Computed values

1. LiGa₃SnP₄ (011̄6) (space group P3m1): r2SCAN+rVV10 (remark: may be polar) γ_surf 0.92 J m⁻²
2. NaPbPt₆O₈ (space group Pm3̄): phonons alone in r2SCAN, at 300 K electron mean free path λ at 300 K (r2SCAN) 18.6 nm
3. Nb₂MoO₈ (space group Cm): DD-r2SCANH with spin-orbit coupling calculated energy gap 3.14 eV
4. WMo₂O₆ (space group P3̄1m): HSE formation energy -1.91 eV per atom
5. YWO₄ (space group Cmmm): r2SCAN+U magnetic moment 0.00 μB/atom
6. LiAuSn (space group P6₃/mmc): r²SCAN magnetic moment 0.00 μB/atom
7. Ba₁₃Sn₅Te₁₂ (space group P3̄m1): GGA-PBEsol formation energy -1.48 eV per atom
8. Cu3Ge (space group P63/mmc): r²SCAN mass density 8.86 g/cm^3, formation energy with respect to competing phases 14 meV per atom, E_coh 3.87 eV per atom, electronic density of states at the Fermi level N(EF) 0.25 per eV per atom
9. ZrTi3O8 (space group P2/c): HSE cell volume per atom 10.4 Å3/atom
10. CsNa₂Sn₃Sb₃ (space group P3m1), temperature: 300: derived from AMSET without the carriers' screening of phonons (r2SCAN's bands fitted to HSE06's, with spin-orbit coupling), and from the phonons' Boltzmann equation (r2SCAN+rVV10) n-type zT_max at 600 K with κ_lat extrapolated from 300 K 1.76
11. Sc5Te4Se (space group I4/mmm): r2SCAN+rVV10 magnetic moment 0.00 μB/atom
12. PtSn3S8 (space group P2/m): HSE06+D3 magnetic moment 0.00 μB/atom
13. W2Mo2C3 (space group P63/mmc), (20-21) surface: GGA-PBEsol γ_surf 3.43 J m⁻²
14. Zr₄BeB₇ (space group Cmm2): r²SCAN minimum over directions of the phonon-limited resistivity ρ at 300 K (r2SCAN, with SOC correction if any) 6.59 micro-ohm cm
15. RbBiSb (001) (space group C2/m): r²SCAN γ_surf 0.16 J m⁻²
16. Ba₃ScSbTeS₃ (101̄0) (space group P3̄): r2SCAN+rVV10 E_vac − E_VBM 2.90 eV
17. paracostibite (cobalt sulfoantimonide): Boltzmann equation in the hybrid HSE06 off-diagonal share of the lattice thermal conductivity at 300 K in an HSE06 BTE calculation 1.00 %, ratio of largest to smallest principal lattice thermal conductivity at 300 K from the phonon Boltzmann equation at the HSE06 level 1.32, lattice thermal conductivity along the least conductive direction at 300 K (BTE, HSE06) 17.67 W/mK, average phonon broadening relative to mode frequency at 300 K from the BTE with the HSE06 hybrid functional 0.30 %, average lattice thermal conductivity at 300 K (HSE06) 20.93 W/mK; vs lab value: thermal conductivity = 7.86 W/(m K) (polycrystal, 98% dense, 300 K, laser flash with DSC heat capacity)
18. Zn(NH₂)F (space group I4mm): r²SCAN high-frequency dielectric constant ε∞ 2.35, min. optical phonon freq. (Γ point) 44 cm⁻¹, highest optical phonon frequency for q → 0 including the nonanalytic term 3548 cm⁻¹, average polar-mode frequency ⟨ω⟩ 64 cm⁻¹
19. TlB₄N₄ (space group P2/m): r2SCAN+rVV10 reflectance difference between polarizations at 1550 nm 91 points
20. ordered Hf₀.₂₅Ti₀.₇₅ (space group P6/mmm): r²SCAN formation energy -0.01 eV per atom
21. Na₂AlTaO₅ (space group Cc): r²SCAN cell volume per atom 12.0 Å3/atom
22. LiCaGa2 (space group Cmcm): r2SCAN+rVV10 redness minus yellowness (a* − b*) -7.0
23. Ca₂Sn₂Te₃Se (space group P2₁/m): r2SCAN+rVV10 mass density 5.29 g/cm^3, formation energy with respect to competing phases 47 meV per atom, E_coh 3.86 eV per atom
24. AgGe₂SbTe₄ (space group R3̄m), temperature: 600, bands: hse06, doping: 21: Boltzmann transport with scattering in proportion to the density of states (r2SCAN's bands fitted to HSE06's, with spin-orbit coupling) n-type Seebeck coefficient S (n = 10²¹ cm⁻³, T = 600 K, τ⁻¹ ∝ DOS) -14 uV/K, p-type Seebeck coefficient S (p = 10²¹ cm⁻³, T = 600 K, τ⁻¹ ∝ DOS) 42 uV/K